DFT results

crystal  symmetry  case  experimental value  method  remark  result
ordered W0.5Mo0.5S2  Cm  atomically thin sheet, 1L  -  DFT (LDA)  -  formation energy -1.1 eV per atom
rock-salt ScN  Fm-3m  (001) surface, 18.0 Å film  -  LAK  doubtful: it includes the strain energy of another functional's geometry  surface energy 1.3 J/m²
W2Mo2S7Se  P3m1  P substituting for S (site 4 of 7), 4.76% P  -  r²SCAN+D3(BJ)  -  lattice constant a 3.193 Å; lattice constant c 24.60 Å; mean distance from the doped site to its 3 nearest neighbours 2.402 Å; change in volume per atom -0.599 %
Hf2Nb2Mo2C5  Cm  W substituting for Mo (site 2 of 2), 16.7% W  -  DFT (PBE)  -  density of states within about 0.4 eV of the Fermi level 0.347 states/eV per atom
ceria (CeO2)  -  -  smallest direct gap = 3.37 eV (fluorite, powder, diffuse reflectance)  PW91  -  theoretical smallest direct gap 2.102 eV
SiP (silicon phosphide)  -  atomically thin sheet  -  DFT (PBEsol)  -  mean distance to the nearest neighbour 2.267 Å; height between the outermost atoms 4.739 Å; mean distance from P to its 3 nearest neighbours 2.275 Å
Co (cobalt)  -  (110)-oriented film, about 8 Å thick, with iridium in place of the outermost cobalt  -  DFT (PBE)  -  theoretical band gap 0.0 eV
ordered Sc0.6Al0.4N (100) surface  C2/m  13.2 Å thin film  -  DFT (PBE)  doubtful: it includes the strain energy of another functional's geometry  surface energy 3.0 J/m²
CdBeSeTe (11-20) surface  P3m1  8.3 Å thin film  -  PBE+D3(BJ)  doubtful: it includes the strain energy of another functional's geometry  surface energy 0.5 J/m²
ordered Ge0.25Si0.75O2  C2  Ga atom occupying a Si lattice site (site 1 of 2), 1 out of 12  -  DFT (PBEsol)  -  net spin moment of the cell 1 μB; largest spin moment on one atom 0.131 μB
SrB6 (strontium hexaboride)  Pm-3m  La atom occupying a Sr lattice site, 1 out of 8  -  AM05  -  theoretical gap between filled and empty levels 0.000 eV
ZrTi3Si4  Pm  neutral Si vacancy (site 2 of 4), 32-atom cell  -  DFT (PBE)  -  mean outward shift of the defect site's first shell of neighbours -0.020 Å; largest shift of a host atom 0.143 Å
Li2TaNbO6  R3  -  -  LAK  doubtful: it includes the strain energy of another functional's geometry  energy of mixing from LiTaO3 and LiNbO3 in the R3c structure 2.364 meV/atom
cubic aluminum arsenide  -  neutral Al-on-As antisite, calculated in a cell of 54 atoms  -  DFT (LDA)  -  largest spin moment on one atom 0.152 μB
α-tin selenide  Pnma  atomically thin sheet, 1L  SnSe (alpha phase, Pnma): band gap = 1.4 eV (few layers, film, 6 layers, 4.2 K, scanning tunneling spectroscopy)  HSE06@PBE  -  theoretical band gap 1.5 eV
ordered InSb0.75P0.25  P-43m  -  -  DFT (PBE)  -  theoretical gap between filled and empty levels 0.000 eV
zinc-blende indium phosphide  F-43m  neutral P-on-In antisite, supercell size: 32 atoms, chemical potential limit: In-rich  -  MACE-MPA-0 (machine-learned potential)  -  formation energy 2.1 eV
orthorhombic calcium hydride (010) surface  -  7.1 Å thin film  -  HSE06@PBE  -  theoretical band gap 4.3 eV
TiWCP  R3m  -  -  DFT (PBEsol)  -  lattice constant a 3.133 Å; lattice constant c 17.57 Å; density 9.160 g/cm³; mean distance to the nearest neighbour 2.214 Å; shortest distance between two atoms 2.096 Å
InGaSeTe  R3m  -  -  DFT (r2SCAN)  doubtful: it includes the strain energy of another functional's geometry  formation energy -0.6 eV per atom
GeSc2Te4 (100) surface  I-4m2  5.8 Å thin film  -  DFT (PBEsol)  -  mean distance to the nearest neighbour 2.756 Å; distance between the film's outermost nuclei 3.648 Å; shortest distance between two atoms 2.721 Å
SnGe3Si2N8  Pm  neutral vacancy on the N sublattice (site 4 of 8), calculated in a cell of 28 atoms  -  LAK  doubtful  net spin moment of the cell 0.500 μB; largest spin moment on one atom 0.121 μB
BiSbSe3 (010) surface  Cc  11.2 Å thin film  -  DFT (PBEsol)  -  electron affinity 4.1 eV
Ba2HfTaO6  P4/mmm  -  -  DFT (PBE)  -  elastic constant C33 319.6 GPa; elastic constant C44 76.99 GPa; Poisson's ratio (Hill average) 0.270